Computed values

kagome-staircase nickel orthovanadate, Fe(Ni) center (site 2 of 2), 1-in-6 replacement by DFT-PBEsol → net magnetic moment of the simulation cell (spin only) 14 Bohr magnetons, largest single-site spin moment (m_max) 3.543 Bohr magnetons
orthorhombic TaWMoP₃ in Pmm2, no. 25, neutral V(W) center (site 1 of 2), simulation box of 48 atoms by SOGGA → density of states within about 0.4 eV of the Fermi energy 0.352 states/eV per atom
tetragonal copper indium selenide (CuInSe₂) in I4̄2m, no. 121 by DFT-r2SCAN → C33 32.69 GPa, C44 7.65 GPa, isotropic Poisson ratio (VRH) 0.302 [measured: CuInSe2 (I-42d): Poisson's ratio = 0.35 (polycrystal, 295 K, from pulse-echo speeds of sound)]
monoclinic LaZrTe₃ in C2/m, no. 12 by PET-MAD-S 1.6 (machine-learned potential) → softest optical mode frequency at q = 0 (negative if unstable) 58.01 cm⁻¹
MoCrC in P3m1, neutral Cr interstitial, 27-atom cell by HSEsol → density of states within about 0.4 eV of the Fermi energy 0.520 states/eV per atom
MnNi2Zn in Fm-3m by DFT-HSE06 → net spin moment 1.30 Bohr magnetons per atom
tetragonal PdCuIn₄ in I422, no. 97, (100)-oriented surface, t_film = 13.2 Å by EV93 → density of states within about 0.2 eV of the Fermi energy 0.452 states/eV per atom
cubic Ba₂ScFeO₆ in Fm3̄m, no. 225 by HSEsol (remark: not the ground state) → calculated largest spacing between adjacent energy levels near the Fermi level 1.682 eV, calculated highest occupied to lowest unoccupied eigenvalue gap 1.682 eV, largest single-site spin moment (m_max) 2.746 Bohr magnetons
LiAgGa2S4 in I-42m, Sn substituting for Ga, 1 in 8 by DFT-r2SCAN (remark: doubtful) → net magnetic moment of the simulation cell (spin only) 0.090 Bohr magnetons, largest single-site spin moment (m_max) 0.024 Bohr magnetons
La3NbO7 in Cmcm by PBE0 → calculated largest spacing between adjacent energy levels near the Fermi level 5.227 eV, calculated highest occupied to lowest unoccupied eigenvalue gap 5.227 eV [measured: La3NbO7 (phase not stated): band gap = 3.9 eV (powder)]
monoclinic Ni₅Cu₃In₄ in P2/m, no. 10, neutral V(Cu) center (next to 2 Cu, 4 In and 6 Ni), 24-atom supercell, referenced to the pure elements by DFT-HSE06 (remark: doubtful: it includes the strain energy of another functional's geometry) → defect formation enthalpy ΔH_f 1.09 eV
RhAl3 in P63/mmc, (11-20) surface, 6.4 Å film by PET-OMAD-S (machine-learned potential) → surface energy γ 1.34 J/m²